With r2SCAN+D3(BJ), we obtain for RuCs₄O₄ in I4/m (remark: not the ground state) a largest on-site spin moment of 1.145 Bohr magnetons.

Calculations on an atomically thin sheet of PtMnSe₄ in C2/m (1-layer slab) with hybrid DFT (HSE06) (remark: not the ground state) yield a largest on-site spin moment of 3.679 Bohr magnetons.

Calculations on the AlMn₃Nb₂(10-10) surface in P6₃/mmc (slab thickness = 12.5 Å) with DFT-PBEsol (remark: doubtful) yield a largest on-site spin moment of 3.049 Bohr magnetons.

With DFT (r2SCAN), we obtain for a (010) thin film of VCa₂O₄ (~14 Å thick, indexed on the ordered crystal's axes, outermost Ca replaced by Sr) a largest on-site spin moment of 1.009 Bohr magnetons.

With r2SCAN+rVV10, we obtain for SrNi2TeO6 in R3 a largest on-site spin moment of 1.625 Bohr magnetons.

Calculations on the IrLi₂Na₂O₄(0 0 1) surface in C2/m (slab thickness = 12.0 Å) with DFT (r2SCAN) yield a largest on-site spin moment of 0.537 Bohr magnetons.

With DFT (r2SCAN), we obtain for a neutral V_Mn center (site 2 of 5) in Mn₃Ta in P3m1 (36-site supercell) (remark: not the ground state; doubtful) a largest on-site spin moment of 3.642 Bohr magnetons.

With HSEsol, we obtain for the CoLuH₃(1 0 0) surface in Cmcm (slab thickness = 5.3 Å) a largest on-site spin moment of 1.806 Bohr magnetons.

Calculations on OsLiF₆ in R-3 with DFT-PBEsol yield a largest on-site spin moment of 1.585 Bohr magnetons.

With PBEsol+SOC, we obtain for Hf substituting for Lu in Lu2Si2O7 in C2/m (1 in 6) (remark: doubtful: differences from other cells or methods may come from unequal k-meshes, smearings or other settings) a largest on-site spin moment of 0.485 Bohr magnetons.

With M06-SX, we obtain for Co₂LaSiP in I4mm a largest on-site spin moment of 1.105 Bohr magnetons.

With DFT-PBEsol, we obtain for the (110) surface of Fe4ZnGa in C2/m (3.5 Å film) (remark: doubtful: the result may have an error that comes from the set-up or the analysis) a largest on-site spin moment of 2.492 Bohr magnetons.

Calculations on the BiIn₂IrO₈(0 1 0) surface in Cmmm (slab thickness = 10.4 Å) with DFT (r2SCAN) (remark: not the ground state) yield a largest on-site spin moment of 0.917 Bohr magnetons.

Calculations on an O_N center (next to 1 C) in Mn(dca)2 in P4₂/mnm (site fraction 1/24) with mBEEF (remark: not the ground state) yield a largest on-site spin moment of 4.567 Bohr magnetons.

With WC, we obtain for wolframite-type nickel(II) molybdate (remark: not the ground state) a largest on-site spin moment of 1.500 Bohr magnetons. Experimentally, NiMoO4 (C2/m) has an ordered moment of 1.45 μB (for Ni, 1.5 K, neutron powder diffraction).

With SCAN0, we obtain for an Ag_Hg center (next to 2 Se and 2 Te) in Hg₂CdSeTe₂ in C2 (site fraction 1/10) a largest on-site spin moment of 0.226 Bohr magnetons.

Calculations on the IrCs₄O₄(0 1 0) surface in C2/m (slab thickness = 10.0 Å) with DFT-PBEsol yield a largest on-site spin moment of 1.030 Bohr magnetons.

With hybrid DFT (HSE06), we obtain for NiFeSr₂O₆ in Fm-3m a largest on-site spin moment of 3.319 Bohr magnetons.

Calculations on Cu₅Sc₅O₁₃ in P1 with LDA+U yield a largest on-site spin moment of 0.591 Bohr magnetons.

Calculations on MnNa₂Br₂Cl₂ in Pmm2 with r2SCANh yield a largest on-site spin moment of 4.576 Bohr magnetons.

Calculations on CoBaS₂O₈ in R-3 with HLE16 yield a largest on-site spin moment of 2.670 Bohr magnetons.

Calculations on a neutral P vacancy in MgMnVP2O8F2 in P-1 (30-atom cell) with r2SCAN+rVV10 (remark: doubtful: the result may have an error that comes from the set-up or the analysis) yield a largest on-site spin moment of 3.052 Bohr magnetons.

With rVV10, we obtain for H₄MnPO₅F in P-1 a largest on-site spin moment of 4.363 Bohr magnetons.

Calculations on the SnFeNbLi(1 1 0) surface in F-43m (slab thickness = 8.6 Å) with r2SCAN+rVV10 yield a largest on-site spin moment of 2.492 Bohr magnetons.

Calculations on TbNbO4 in C2/c with TASK yield a largest on-site spin moment of 5.816 Bohr magnetons.

With rVV10+SOC, we obtain for orthorhombic copper metagermanate in Pmma (remark: not the ground state) a largest on-site spin moment of 0.625 Bohr magnetons and a maximum absolute local orbital moment of 0.038 Bohr magnetons.

Calculations on the VTiO₄(0 1 0) surface in Imm2 (slab thickness = 9.4 Å) with DFT-PBEsol yield a largest on-site spin moment of 0.926 Bohr magnetons.

Calculations on the (010) surface of SmSeO3Cl in Pnma (7.1 Å film) with DFT-PBEsol yield a largest on-site spin moment of 4.941 Bohr magnetons.

Calculations on the V₂Al₂O₇(0 0 1) surface in C2/c (slab thickness = 9.7 Å) with DFT-PBEsol yield a largest on-site spin moment of 0.984 Bohr magnetons.

Calculations on Fe₅BrO₈ in Pmm2 (well-separated dopants) with rMS-RPBEl yield a largest on-site spin moment of 3.976 Bohr magnetons.

Calculations on V₂SiO₅ in I4₁/amd with TPSSh yield a largest on-site spin moment of 1.860 Bohr magnetons.

With hybrid DFT (HSE06), we obtain for the Al₂AgMn(1 1 0) surface in P4/mmm (slab thickness = 9.8 Å) a largest on-site spin moment of 4.114 Bohr magnetons.